MACE-MPA-0 (machine-learned potential) run on Ba2SrTi3O9 (space group Cmmm), biaxially strained by -2% in the (001) plane finished: cell volume per atom = 13 A^3/atom
MACE-MPA-0 (machine-learned potential) run on TaNbO4 (space group P21/c), biaxially strained by -1% in the (010) plane finished: cell volume per atom = 12 A^3/atom
WC run on elemental ruthenium (space group Fm-3m) finished: cell volume per atom = 14 A^3/atom [lab value: Ru (P63/mmc): volume = 13.55 Å³/atom (diffraction)]
MACE-MPA-0 (machine-learned potential) run on Si2N2O (space group Cmc21), -1% biaxial strain in the (001) plane finished: cell volume per atom = 12 A^3/atom [lab value: unstrained Si2N2O (Cmc21): volume = 11.70 Å³/atom (diffraction)]